r²SCAN+U gives VZrCsF7 [Cmcm] a max. atomic moment of 2.30 μ_B, a saturation magnetisation μ_0M_s of 0.00 T and an E(lowest non-FM order) − E(FM) of -1 meV per magnetic atom.

r²SCAN predicts that Fe24Lu2C [P4/mmm] has a max. atomic moment of 2.91 μ_B, a saturation magnetisation μ_0M_s of 2.05 T, an abs((N_↑ − N_↓)/(N_↑ + N_↓)) at EF of 32 % and an E(lowest non-FM order) − E(FM) of 130 meV per magnetic atom.

r²SCAN predicts that Mn2ZnCu2Se4 [Fmm2] has a max. atomic moment of 4.16 μ_B, a saturation magnetisation μ_0M_s of 0.00 T and an E(lowest non-FM order) − E(FM) of -102 meV per magnetic atom.

r²SCAN+rVV10 gives CrSeCl [P-3m1] a max. atomic moment of 2.94 μ_B, a saturation magnetisation μ_0M_s of 0.55 T and an E(lowest non-FM order) − E(FM) of 0.1 meV per magnetic atom.

r²SCAN gives CoMnSb [P-43m] a max. atomic moment of 3.80 μ_B, a saturation magnetisation μ_0M_s of 1.14 T, an abs((N_↑ − N_↓)/(N_↑ + N_↓)) at EF of 5 % and an E(lowest non-FM order) − E(FM) of 31 meV per magnetic atom. In the lab, CoMnSb (Fm-3m) shows a saturation moment per atom of 1.333 μB (magnetization).

r²SCAN predicts that FeCoLiO4 [Cm] (remark: the magnetic order is undecided) has a max. atomic moment of 3.60 μ_B, a saturation magnetisation μ_0M_s of 0.00 T and an E(lowest non-FM order) − E(FM) of -54 meV per magnetic atom.

r²SCAN+U gives Mo2FeO4 [C2/m] a max. atomic moment of 3.40 μ_B, a saturation magnetisation μ_0M_s of 0.00 T and an E(lowest non-FM order) − E(FM) of -80 meV per magnetic atom.

r²SCAN+rVV10 predicts that Mn3RbO6 [Cmcm] has a max. atomic moment of 3.16 μ_B, a saturation magnetisation μ_0M_s of 0.00 T and an E(lowest non-FM order) − E(FM) of -46 meV per magnetic atom.

r²SCAN gives PdCo [R-3m] a max. atomic moment of 2.15 μ_B, a saturation magnetisation μ_0M_s of 1.00 T, an abs((N_↑ − N_↓)/(N_↑ + N_↓)) at EF of 76 % and an E(lowest non-FM order) − E(FM) of 97 meV per magnetic atom. Experiment gives PdCo (alloy, Fm-3m) a saturation moment per atom of 1.165 μB (magnetic induction). Experiment gives PdCo (phase not stated) an ordered moment of 2 μB (for Co, neutron diffraction).

r²SCAN gives Ru3Mn3SiAs2 [P-62m] a max. atomic moment of 3.85 μ_B, a saturation magnetisation μ_0M_s of 1.19 T, an abs((N_↑ − N_↓)/(N_↑ + N_↓)) at EF of 9 % and an E(lowest non-FM order) − E(FM) of 53.7 meV per magnetic atom.

r²SCAN+rVV10 predicts that CuAgF6 [R-3] has a max. atomic moment of 1.23 μ_B and a saturation magnetisation μ_0M_s of 0.51 T.

r²SCAN+rVV10 gives TcRb2I6 [P2_1/c] a max. atomic moment of 2.37 μ_B, a saturation magnetisation μ_0M_s of 0.00 T and an E(lowest non-FM order) − E(FM) of -11 meV per magnetic atom.

r²SCAN predicts that NiFeP [P-62m] has a max. atomic moment of 2.63 μ_B, a saturation magnetisation μ_0M_s of 0.00 T, an abs((N_↑ − N_↓)/(N_↑ + N_↓)) at EF of 0.0 % and an E(lowest non-FM order) − E(FM) of -65 meV per magnetic atom.

r²SCAN gives Mn2EuGeSi [I4mm] a max. atomic moment of 6.75 μ_B, an abs((N_↑ − N_↓)/(N_↑ + N_↓)) at EF of 30 % and an E(lowest non-FM order) − E(FM) of -122 meV per magnetic atom.

PBE predicts that dicalcium cuprate (Ca2CuO3) [Immm] has a max. atomic moment of 0.26 μ_B, a saturation magnetisation μ_0M_s of 0.00 T and an E(lowest non-FM order) − E(FM) of -10 meV per magnetic atom. In the lab, Ca2CuO3 (Immm) shows an ordered moment of 0.09 μB (quasi one-dimensional corner-sharing Cu-O chain structure, single crystal, for Cu, zero-field muon spin relaxation).

r²SCAN+rVV10 predicts that Heusler SnMnNi2 has a max. atomic moment of 3.82 μ_B, a saturation magnetisation μ_0M_s of 0.95 T, an abs((N_↑ − N_↓)/(N_↑ + N_↓)) at EF of 22 % and an E(lowest non-FM order) − E(FM) of 85 meV per magnetic atom. In experiments on it, the saturation magnetisation is 0.754 T (full Heusler, approximate value).

r²SCAN+U predicts that Fe2TlNaO6 [R3] has a max. atomic moment of 3.66 μ_B, a saturation magnetisation μ_0M_s of 0.87 T, an abs((N_↑ − N_↓)/(N_↑ + N_↓)) at EF of 100 % and an E(lowest non-FM order) − E(FM) of 23.2 meV per magnetic atom.

r²SCAN gives OsMnCd2O6 [P2_1/m] a max. atomic moment of 3.21 μ_B, a saturation magnetisation μ_0M_s of 0.00 T and an E(lowest non-FM order) − E(FM) of -85 meV per magnetic atom.

r²SCAN+U predicts that iron tungstate (FeWO4) [P-1] has a max. atomic moment of 3.44 μ_B, a saturation magnetisation μ_0M_s of 0.62 T and an E(lowest non-FM order) − E(FM) of 2 meV per magnetic atom. Experiment gives FeWO4 (P2/c) an ordered moment of 4.75 μB (for Fe, at 30 K, by neutron diffraction, on a powder).

r²SCAN+U gives Ni2ScRuO6 [R3] a max. atomic moment of 1.65 μ_B, a saturation magnetisation μ_0M_s of 0.11 T and an E(lowest non-FM order) − E(FM) of -89 meV per magnetic atom.

r²SCAN predicts that C15 Fe2Hf [Fd-3m] has a max. atomic moment of 2.46 μ_B, a saturation magnetisation μ_0M_s of 0.99 T, an abs((N_↑ − N_↓)/(N_↑ + N_↓)) at EF of 5 % and an E(lowest non-FM order) − E(FM) of 174 meV per magnetic atom. Experiment gives it a saturation moment per atom of 0.973 μB (MgCu2 type).

r²SCAN+rVV10 predicts that Fe2KF6 [P-31m] has a max. atomic moment of 3.78 μ_B, a saturation magnetisation μ_0M_s of 0.76 T, an abs((N_↑ − N_↓)/(N_↑ + N_↓)) at EF of 100 % and an E(lowest non-FM order) − E(FM) of 0.0 meV per magnetic atom.

r²SCAN+U predicts that VNiO3 [P-1] has a max. atomic moment of 1.65 μ_B, a saturation magnetisation μ_0M_s of 0.00 T and an E(lowest non-FM order) − E(FM) of -7 meV per magnetic atom.

PBE gives Pt3Ni3Mn2 [R-3m] a max. atomic moment of 3.52 μ_B, a saturation magnetisation μ_0M_s of 1.05 T, an abs((N_↑ − N_↓)/(N_↑ + N_↓)) at EF of 4 % and an E(lowest non-FM order) − E(FM) of 46 meV per magnetic atom.